| Crystal | Space group | Case | Functional | Remark | Result | experiment |
|---|---|---|---|---|---|---|
| OsOCl₂ | Immm | F substituting for O, 1-in-9 replacement | r²SCAN+D3(BJ) | - | lattice parameter a 3.589 Å; cell parameter along the b axis 3.715 Å; lattice parameter c 11.09 Å; ⟨dNN⟩ (dopant site, 2-fold coordination) 1.971 Å; atomic volume change ΔΩ/Ω0 0.485 % | - |
| AgInSe₂ | R3̄m | Cu substituting for In, 1-in-7 replacement | r²SCAN | - | lattice parameter a 3.927 Å; lattice parameter c 19.76 Å; ⟨dNN⟩ (dopant site, 6-fold coordination) 2.638 Å; atomic volume change ΔΩ/Ω0 -2.537 % | - |
| Ti₂WNb₂C₅ | R3m | Sn substituting for Nb (site 2 of 2), 1-in-8 replacement | r²SCAN | - | lattice parameter a 3.118 Å; lattice parameter c 38.21 Å; ⟨dNN⟩ (dopant site, 6-fold coordination) 2.261 Å; atomic volume change ΔΩ/Ω0 0.908 % | - |
| Co₂Zr₃Si₄ | C2/m | Mo substituting for Zr (13-fold site), 1-in-9 replacement | r²SCAN | - | lattice parameter a 9.949 Å; cell parameter along the b axis 3.833 Å; lattice parameter c 7.463 Å; ⟨dNN⟩ (dopant site, 13-fold coordination) 2.828 Å; atomic volume change ΔΩ/Ω0 -1.865 % | - |
| HfPdCuIn | F-43m | - | r²SCAN | - | lattice parameter a 6.457 Å; ρ_calc 11.43 g/cm^3; mean NN distance 2.796 Å; minimum nearest-neighbour distance 2.796 Å | - |
| Pd2InO4 | I41/a | - | r²SCAN | - | lattice parameter a 5.639 Å; lattice parameter c 9.985 Å | - |
| Hf₂PtSe₄Te₂ | Cm | - | HSE06+D3 | - | lattice parameter a 19.04 Å; cell parameter along the b axis 3.804 Å; lattice parameter c 6.392 Å; ρ_calc 8.060 g/cm^3; mean NN distance 2.606 Å; ∠(a, c) of the conventional cell 91.21 ° | - |
| TiTaGe | P31m | - | r²SCAN | - | lattice parameter a 6.865 Å; lattice parameter c 3.586 Å | - |
| Hf₂Sn₂S₇Se | Pm | Al substituting for Sn (next to 4 S and 2 Se), 1-in-4 replacement | r²SCAN+D3(BJ) | - | lattice parameter a 6.372 Å; cell parameter along the b axis 3.595 Å; lattice parameter c 11.98 Å; ⟨dNN⟩ (dopant site, 6-fold coordination) 2.498 Å; atomic volume change ΔΩ/Ω0 -2.409 % | - |
| RhZn₂Al₆ | P31m | - | r²SCAN | - | lattice parameter a 7.112 Å; lattice parameter c 3.135 Å | - |
| beta-Pt₂Si | - | Ge substituting for Si (site 1 of 2), 11.1% Ge substitution | GGA-PBEsol | - | lattice parameter a 6.525 Å; lattice parameter c 3.536 Å; ⟨dNN⟩ (dopant site, 9-fold coordination) 2.557 Å; atomic volume change ΔΩ/Ω0 0.835 % | - |
| TiSi₂C₃ | Imm2 | - | HSE | - | lattice parameter a 3.135 Å; cell parameter along the b axis 9.551 Å; lattice parameter c 4.481 Å; ρ_calc 3.467 g/cm^3; mean NN distance 1.909 Å; minimum nearest-neighbour distance 1.888 Å | - |
| Ti₂Pd₂InGa | P6̄m2 | Mn substituting for Ti, 1-in-12 replacement | r²SCAN | - | lattice parameter a 4.502 Å; lattice parameter c 5.590 Å; ⟨dNN⟩ (dopant site, 14-fold coordination) 2.938 Å; atomic volume change ΔΩ/Ω0 0.934 % | - |
| Ti₁₂AgZn₃ | P4/mmm | - | r²SCAN | - | lattice parameter a 4.016 Å; lattice parameter c 16.12 Å | - |
| CoNiGe | Pmc2₁ | - | r²SCAN | - | lattice parameter a 3.772 Å; cell parameter along the b axis 7.175 Å; lattice parameter c 5.021 Å; ρ_calc 9.299 g/cm^3; mean NN distance 2.348 Å; minimum nearest-neighbour distance 2.314 Å | - |
| fergusonite YNbO4 | C2/c | - | r²SCAN | - | lattice parameter a 7.079 Å; cell parameter along the b axis 10.98 Å; lattice parameter c 5.092 Å; ρ_calc 5.527 g/cm^3; mean NN distance 1.953 Å; ∠(a, c) of the conventional cell 131.7 ° | a = 7.645, b = 10.999, c = 5.317 Å (structure refinement by Weitzel & Schröcke, on the paper's own axes), density 5.57 g/cm³ (β-fergusonite, calculated from cell) |
| FeCo₃Si₄ | R3 | Ga substituting for Si (next to 6 Co, 1 Fe and 6 Si), 1-in-16 replacement | r²SCAN | - | lattice parameter a 6.253 Å; lattice parameter c 7.654 Å; ⟨dNN⟩ (dopant site, 13-fold coordination) 2.572 Å; atomic volume change ΔΩ/Ω0 1.574 % | - |
| Cs₂PbZn₂S₄ | C2/m | - | HSE | - | lattice parameter a 16.02 Å; cell parameter along the b axis 4.117 Å; lattice parameter c 8.183 Å; ρ_calc 4.789 g/cm^3; mean NN distance 2.667 Å; ∠(a, c) of the conventional cell 109.9 ° | - |
| Ga₃Al₂BAs₆ | P3m1 | - | r²SCAN | - | lattice parameter a 3.919 Å; lattice parameter c 19.25 Å | - |
| SrPt₂GaAl | I4̄m2 | Cu substituting for Pt, 1-in-10 replacement | r²SCAN | - | lattice parameter a 4.236 Å; lattice parameter c 11.05 Å; ⟨dNN⟩ (dopant site, 5-fold coordination) 2.560 Å; atomic volume change ΔΩ/Ω0 -0.480 % | - |
| Cu₂Al₃ | P3̄m1 | Ni substituting for Cu, 1-in-12 replacement | r²SCAN | - | lattice parameter a 4.097 Å; lattice parameter c 4.971 Å; ⟨dNN⟩ (dopant site, 11-fold coordination) 2.571 Å; atomic volume change ΔΩ/Ω0 -0.574 % | - |
| Ba2Ru7O18 | P-1 | Co substituting for Ru (site 3 of 4), 1 in 7 | r²SCAN | doubtful | lattice parameter a 6.724 Å; cell parameter along the b axis 7.074 Å; lattice parameter c 7.452 Å; ⟨dNN⟩ (dopant site, 6-fold coordination) 1.919 Å; atomic volume change ΔΩ/Ω0 -2.204 % | - |
| In₄Ga₄P₃As₅ | Pm | - | r²SCAN | - | lattice parameter a 9.751 Å; cell parameter along the b axis 4.080 Å; lattice parameter c 9.847 Å | - |
| HfSb | P213 | - | r²SCAN | - | lattice parameter a 5.611 Å; ρ_calc 11.29 g/cm^3; mean NN distance 2.924 Å; Hf–neighbour distance averaged over the 13 closest atoms 3.211 Å | a = 5.59 Å (FeSi type (B20)) |